Computed values

According to hybrid DFT (HSE06), rhombohedral Sn2Ge2STe3 [R3m, No. 160] (under biaxial strain of +1.5% in the (0001) plane) has a theoretical direct gap Eg,dir of 0.814 eV. At the DFT (r2SCAN) level, hexagonal PdV2N [P63/mmc, No. 194] (fixed Ti2PdN cell) shows a mean nearest-neighbour (NN) spacing of 2.221 angstrom and an average distance from the V site to its 3 nearest neighbors of 2.014 angstrom. At the DFT-PBEsol level, cubic CuNiTe [F-43m, No. 216] (pressure: 10 GPa) (remark: without LO-TO splitting) shows a top zone-centre optical mode of 260 1/cm. At the MACE-MPA-0 (machine-learned potential) level, wolframite-type GaTaO4 [P2/c] (remark: without LO-TO splitting) shows a top zone-centre optical mode of 796 1/cm. According to HSE03, B2 PdMn [Pm-3m, No. 221] (remark: not the ground state) has a volume of 16 Å³ per atom. In the lab, it shows a volume of 15.63 Å³/atom (diffraction). At the r2SCAN+D3(BJ) level, orthorhombic AuKRbAs [Amm2, No. 38] shows a heat of formation of -0.6 eV/atom. At the DFT (r2SCAN) level, monoclinic Sc6Se3Te2O [C2/m, No. 12] shows an average distance from Te to its 6 nearest neighbors of 2.968 angstrom and an average distance from O to its 6 nearest neighbors of 2.404 angstrom. According to DFT (r2SCAN), rhombohedral TaLaMg2Se6 [R-3, No. 148] has a heat of formation of -1.3 eV/atom. According to rev-vdW-DF2, Ti4Ru [R-3m] has a theoretical band gap of 0.0 eV. According to DFT-PBEsol, rhombohedral MoHfC2 [R3m, No. 160] has an average DOS within approximately ±0.2 eV of the Fermi level of 0.079 states/eV per atom. According to DFT (LDA), tetragonal PbCs2Cl5Br [I4mm, No. 107] (remark: doubtful) has a hole conductivity effective mass (directional harmonic mean) of 1.333 m₀. According to DFT-PBEsol, cubic CuRhYMg [F-43m, No. 216] has a lowest zone-center optical phonon frequency (negative if imaginary) of 93.56 1/cm, an electron-phonon coupling constant λ of 0.751 and an electron mean free path at room temperature of 3.542 nm. According to AM05, hexagonal PdYP [P63/mmc, No. 194] (fixed LaPdP cell) has an average DOS within approximately ±0.2 eV of the Fermi level of 0.409 states/eV per atom. According to LAK, tetragonal ZrAl [P4/nmm, No. 129] has a volume of 20 Å³ per atom. According to r2SCAN+D3(BJ), K3Ag3As2 [R-3m] has a heat of formation of -0.4 eV/atom. According to MS0, Ti4Al3 [P6/mmm] has a theoretical band gap of 0.0 eV. At the DFT (r2SCAN) level, Fe3Co4Ga [P4/mmm] shows a heat of formation of -0.3 eV/atom. According to DFT-PBEsol, monoclinic NaSbS [P21/m, No. 11] has a volume of 28 Å³ per atom. According to WC+SOC, Sr2RuGa [R3m] (+1.5% biaxial strain in the (0001) plane, other dimensions held) has an average DOS within approximately ±0.2 eV of the Fermi level of 0.834 states/eV per atom and an average vF of 3.498 10⁵ m/s. According to hybrid DFT (HSE06), Ag2Al2SeS3 [C2] has a volume of 22 Å³ per atom. At the PBEsol+SOC level, rhombohedral Ir3CoW2 [R-3m, No. 166] (fixed Nb2CoIr3 cell) shows an average DOS within approximately ±0.2 eV of the Fermi level of 1.314 states/eV per atom, a largest local magnetic moment (spin contribution) of 0.870 μ_B and a largest single-atom μ_orb (magnitude) of 0.147 μ_B. At the TM level, spinel Ti2MgO4 (under biaxial strain of +1% in the (110) plane) shows a volume of 11 Å³ per atom. According to PET-OMAD-S (machine-learned potential), rhombohedral SnCd3S3Te [R3m, No. 160] (remark: without LO-TO splitting) has a top zone-centre optical mode of 268 1/cm. According to optB88-vdW, SrCuPtSn2 [I-4m2] (on the lattice of SrCuPtGe2) has an average DOS within approximately ±0.2 eV of the Fermi level of 0.440 states/eV per atom. At the DFT-PBEsol level, monoclinic InTl2Sc3Se6 [C2/m, No. 12] (remark: doubtful: the gap is so narrow that the bands may be inverted) shows a me* of 0.74 m₀. At the DFT (r2SCAN) level, Ca4N2ClI [P-6m2] (-1% uniaxial strain along [11-20]) shows a volume of 21 Å³ per atom. According to r2SCAN-L, tetragonal ZrSe [P4/nmm, No. 129] has an average DOS within approximately ±0.2 eV of the Fermi level of 0.657 states/eV per atom and an average vF of 2.796 10⁵ m/s. At the DFT-PBEsol level, HfTiNS [P-3m1] shows an average DOS within approximately ±0.2 eV of the Fermi level of 0.397 states/eV per atom, a G_Hill of 114.6 GPa, a Young's modulus (Voigt–Reuss–Hill average) of 287.1 GPa, a C11 of 315.0 GPa, a C12 of 109.8 GPa and a C13 of 140.2 GPa. At the DFT (LDA) level, MgPtRhIn [F-43m] shows a volume of 15 Å³ per atom. According to DFT-PBEsol, orthorhombic AlGa2NiIr2Ti3 [Amm2, No. 38] (remark: without LO-TO splitting) has a top zone-centre optical mode of 360 1/cm. According to DFT (r2SCAN), KGeO6I [P312] (+2.4% uniaxial strain along [1-100], other dimensions held) has a lowest zone-center optical phonon frequency (negative if imaginary) of 101.6 1/cm, a mean high-frequency relative permittivity of 2.921 and a direction-averaged n(0) of 1.709. According to hybrid DFT (HSE06), tetragonal MnLaBaO4 [I4mm, No. 107] has a volume of 14 Å³ per atom.